Computed values

crystal, symmetry, system, expt., theory, remark, result
alpha-zirconium, P63/mmc, "+1% uniaxial deformation along [0001], cell otherwise fixed", "unstrained Zr (P63/mmc): band gap 0 eV (a metal, no gap)", DFT-PBE, -, theoretical E_gap 0.00 eV
YScIn2N4, Cm, shear strain of +1.5% between the [001] and [010] directions, -, DFT (r2SCAN), -, mean nearest-neighbor separation 2.290 angstrom; min. In–1NN distance 2.298 angstrom; longest In–X distance (X = first-shell neighbor) 2.397 angstrom
WMo, Cmmm, -, -, LAK, -, average DOS within approximately ±0.2 eV of the Fermi level 0.446 states/eV per atom
Ge3Si3N8, C2, [001] axis strained uniaxially by -2.4%, -, DFT-PBE, -, conduction-band effective mass 0.43 m_e
manganese(II) selenide (MnSe), F-43m, ↑↓↑↓ spin stacking of (001) planes, -, DFT (r2SCAN), -, max. atomic spin moment ms 4.334 Bohr magnetons; energy relative to the FM-initialized state -134.2 meV per Mn atom
CoZnO2, Cm, -, -, DFT-PBEsol, -, cell volume per atom 11.5 Å^3/atom
chalcopyrite InGaP2, I-42d, -3% biaxial strain in the (001) plane, -, PET-OMAD-S (machine-learned potential), -, strain energy Es 12.82 meV per atom; average in-plane stress (tensile positive) -3.179 GPa
SiGe, Pmma, "biaxial ε∥ = +1%, (010) plane", "Si0.5Ge0.5 (alloy, amorphous): optical gap 1.45 eV (film, hydrogenated a-Si,Ge:H, about 50 at.% Ge, glow discharge, Tauc plot)", HSEsol, -, theoretical E_gap 0.79 eV
Sr3Zr2PbO9, P4/mmm, -, -, HSE06@PBE, -, theoretical E_gap 2.38 eV
Si3C5, P-43m, -, -, DFT-PBEsol, -, unit cell dimension a 4.186 angstrom; density ρ 3.267 g/cm3; mean nearest-neighbor separation 1.735 angstrom
RuCoPtNi, Pmmm, -, -, DFT-PBEsol, -, average DOS within approximately ±0.2 eV of the Fermi level 1.557 states/eV per atom; mean magnitude of the group velocity on the Fermi surface 2.740 10⁵ m/s; degree of spin polarisation around EF -6.95 %; max. atomic spin moment ms 1.536 Bohr magnetons
CoRhAl2, P4/mmm, -, -, DFT-PBE, -, heat of formation -0.83 eV per atom
zinc silicon nitride (ZnSiN2), R3m, -, -, PBE+D3, -, conduction-band effective mass 0.22 m_e
Sc2PN, P4/mmm, -, -, MACE-MPA-0 (machine-learned potential), -, heat of formation -1.29 eV per atom
lithium manganese arsenate (LiMnAsO4), I-4, [001] axis strained uniaxially by +1.6%, -, mBJ, -, max. atomic spin moment ms 4.609 Bohr magnetons
calcium bromide chloride (CaBrCl), P2/m, "biaxial ε∥ = +2.4%, (001) plane", -, DFT-PBEsol, -, lowest optical phonon frequency at Γ (imaginary shown as negative) 28.01 cm^-1; ε∞ (isotropic average) 3.069; mean long-wavelength refractive index 1.752
Zr2TiPdSi4, Pm, [001] axis strained uniaxially by +3%, -, DFT (r2SCAN), -, longest Si–X distance (X = first-shell neighbor) 3.428 angstrom; mean lateral strain ε_lat -0.883 %
TaGeSi, Fdd2, -, -, DFT-PBEsol, -, average DOS within approximately ±0.2 eV of the Fermi level 0.343 states/eV per atom
Ni2Zn2PAs, P4mm, -, -, SevenNet-l3i5 (machine-learned potential), without LO-TO splitting, highest optical phonon frequency at Γ 280 cm^-1
TiSnF8, -, "isolated sheet, isotropic in-plane strain of +2%", -, optB86b-vdW, -, "theoretical direct gap Eg,dir 3.913 eV"
HfCo6Ge4Si2, P-6m2, "biaxial ε∥ = +2%, (11-20) plane", -, revTPSS, -, average DOS within approximately ±0.4 eV of the Fermi level 0.660 states/eV per atom
Cs2ZrPCl, P-6m2, -, -, PET-OMat-S (machine-learned potential), -, compression modulus 23 GPa
HfSnSi2O8, Pm, "+3% (001) biaxial strain, out-of-plane dimension fixed", -, HSE06@PBE, -, theoretical E_gap 3.83 eV
InBN2, P3m1, -, -, HSE06@PBE, -, "theoretical direct gap Eg,dir 1.893 eV"
CoNi3B2, Fmm2, "biaxial ε∥ = +1.5%, (001) plane", -, DFT (LDA), -, magnetic moment 0.12 μB/atom
ZrMoPt4Si6, Pm, -, -, PET-OMat-S (machine-learned potential), -, lowest optical phonon frequency at Γ (imaginary shown as negative) 33.11 cm^-1
Ge2C, Imm2, -, -, DFT-PBE, -, average DOS within approximately ±0.2 eV of the Fermi level 0.071 states/eV per atom
LaAuAl3, I4mm, at 3 GPa, -, DFT-PBEsol, without LO-TO splitting, highest optical phonon frequency at Γ 367 cm^-1
B2NP, R3m, -1.6% biaxial strain in the (0001) plane, -, GFN1-xTB (tight binding), -, lowest optical phonon frequency at Γ (imaginary shown as negative) 280.7 cm^-1
PbGeCO6, P2, at 7.5 GPa, -, mBJ, -, theoretical E_gap 2.17 eV
YAlN2, P-3m1, -, -, DFT-PBEsol, doubtful: the gap is so narrow that the bands may be crossed or inverted, "theoretical direct gap Eg,dir 0.789 eV"
GaAlPSb, R3m, +3% biaxial strain in the (10-10) plane, -, DFT-PBE, -, strain energy Es 17.18 meV per atom; average in-plane stress (tensile positive) 3.461 GPa